Computed values

ceria (CeO2) in Fm-3m, at 5 GPa
functional: r2SCAN meta-GGA
volume: 13.1 Å³ per atom
experimental value: CeO2 (Fm-3m) at ambient pressure: volume = 13.19 Å³/atom (295 K, diffraction)

Cu2HgI4 in P-42m
functional: DFT-LDA
volume: 29.7 Å³ per atom
experimental value: volume = 32.40 Å³/atom (diffraction)